Calculated properties

DFT-PBE gives Ta7NbC8 in C2/m a density of states within about 0.4 eV of the Fermi level of 0.321 states/eV per atom.
DFT-PBE gives neutral H in an interstitial position in β-silicon nitride (Si-rich limit, 28-atom supercell) (remark: doubtful) a formation energy of 3.47 eV.
DFT-r2SCAN gives a neutral Ca-on-Pd antisite (next to 6 Ca and 3 Pb) in CaPdPb in P-62m (27-atom supercell) a mean outward shift of the defect site's first shell of neighbours of 0.184 Å and a largest shift of a host atom of 0.487 Å.
rev-vdW-DF2 predicts that a 2D sheet of PdPtSTe in R3m (thickness of 2 layers) has a density of states within about 0.2 eV of the Fermi level of 0.554 states/eV per atom.
DFT-PBEsol predicts that Ti substituting for Nb in A15 Nb3Pt in Pm-3n (1 in 24) has a lattice constant a of 5.122 Å, a mean distance from the doped site to its 14 nearest neighbours of 2.965 Å and a change in volume per atom of -0.315 %.
PBE+U gives GeSiN2O in Cm a theoretical band gap of 3.46 eV.
DFT-HSE06 gives InGaPAs in R3m a theoretical smallest direct gap of 0.722 eV.
SevenNet-l3i5 (machine-learned potential) predicts that nickel (Ni) has a longitudinal speed of sound in a polycrystal of 6.065 km/s, a transverse speed of sound in a polycrystal of 3.090 km/s and an elastic Debye temperature of 465.9 K. In experiments on it, the longitudinal speed of sound is 5.6 km/s (isotropic), the transverse speed of sound is 3 km/s (isotropic) and the Debye temperature is 450 K (face-centered cubic, calorimetric, low-temperature specific heat).
DFT-PBE predicts that a neutral vacant O site (site 3 of 3) in Sn3GeO8 in Cmmm (24-atom supercell) has a mean outward shift of the defect site's first shell of neighbours of -0.055 Å and a largest shift of a host atom of 0.168 Å.
PET-OMAD-S (machine-learned potential) gives ZrTa2C3 in Immm a formation energy of -0.82 eV/atom.
PET-OMat-S (machine-learned potential) gives HfZrV2S8 in C2/m (remark: doubtful: it includes the strain energy of another functional's geometry) a formation energy of -1.12 eV/atom.
r2SCAN+rVV10 predicts that a 2D sheet of Ga2SeS in P63mc (thickness of 4 layers) (remark: doubtful) has an ionization energy of 5.30 eV.
PBE+D4 predicts that GaAlN2 in P3m1 has a theoretical widest gap near the Fermi level of 2.865 eV and a theoretical gap between filled and empty levels of 2.865 eV.
DFT-r2SCAN predicts that a (001) film of CoNiGeSi (about 9 Å thick (on the ordered crystal's own axes), with Ru for the outermost Co) has a density of states within about 0.2 eV of the Fermi level of 0.373 states/eV per atom.
r2SCAN+D3(BJ) predicts that Zn2In2S5 in P63mc has a theoretical band gap of 0.43 eV. In the lab, Zn2In2S5 (P63mc) shows an optical gap of 2.5 eV (hexagonal, 300 K, from fundamental absorption edge).
DFT-PBE predicts that TaW in Cmmm has a lattice constant a of 3.240 Å, a lattice constant b of 4.620 Å, a lattice constant c of 4.546 Å, a density of 17.80 g/cm³, a mean distance to the nearest neighbour of 2.791 Å and a shortest distance between two atoms of 2.791 Å.
PET-MAD-S 1.6 (machine-learned potential) predicts that the (1 1 0) face of WGeSi in I4mm (9.3 Å thick film) has a surface energy of 1.76 J/m2.
DFT-r2SCAN gives a neutral Ga-on-As antisite (next to 3 Ga and 1 In) in In4Ga2P3As3 in P1 (relative to the pure elements, supercell of 24 atoms) (remark: doubtful) a formation energy of 1.94 eV.
PBE+D3(BJ) predicts that a neutral S interstitial in demicheleite-(Cl) (BiSCl) in Pnma (24-atom cell, from the pure elements) has a formation energy of 1.44 eV.
vdW-DF gives the (11-20) face of WMoC in P3m1 (4.5 Å thick film) a work function of 3.88 eV.
r2SCAN+D3(BJ) gives the (1 0 0) face of thorium germanate (ThGeO4) in I41/amd (10.9 Å thick film) a surface energy of 1.01 J/m2.
SevenNet-l3i5 (machine-learned potential) gives ZrTiH2 in Pm a formation energy of -0.41 eV/atom.
PBEsol+D3(BJ) gives CuZn2GaSe4 in R3m (+1% biaxial strain in the (0001) plane, indexed on the ordered cell) a density of states within about 0.4 eV of the Fermi level of 0.210 states/eV per atom.
DFT-PBE predicts that the (1 0 0) face of ZrBrCl in P4/nmm (7.0 Å thick film) has a work function of 3.27 eV.
PET-OMAD-S+D3(BJ) (machine-learned potential) gives YScInN3 in P3m1 a formation energy of -1.37 eV/atom.
SevenNet-0 (machine-learned potential) predicts that Si at the Ga position in Cu2InGaO4 in P-3m1 (site fraction 1/4) has a substitution energy of -1.10 eV.
DFT-PBEsol predicts that P substituting for Ge (site 3 of 3) in Ge3Si5 in P3m1 (1 in 12) has a theoretical gap between filled and empty levels of 0.000 eV.
DFT-PBE predicts that alpha-zinc orthovanadate has a lattice constant a of 6.173 Å, a lattice constant b of 11.71 Å and a lattice constant c of 8.347 Å. Experiment gives it a = 6.088, b = 11.489, c = 8.28 Å (single crystal, single-crystal X-ray diffraction, on the paper's own axes).
DFT-r2SCAN gives the (11-20) face of lithium indium oxide (LiInO2) in R-3m (4.8 Å thick film) an electron affinity of 3.69 eV.
DFT-PBEsol gives HfTi2N3 in P-3m1 an elastic constant C33 of 491.1 GPa, an elastic constant C44 of 213.5 GPa, a Poisson's ratio (Hill average) of 0.234, a longitudinal speed of sound in a polycrystal of 7.807 km/s, a transverse speed of sound in a polycrystal of 4.603 km/s and an elastic Debye temperature of 704.4 K.
PBEsol+D3(BJ) predicts that the (11-20) face of Cd2AsBr in P3m1 (8.9 Å thick film) has an electron affinity of 4.35 eV.
HSE06@PBE predicts that In2AlPAs2 in Pm has a theoretical band gap of 1.15 eV.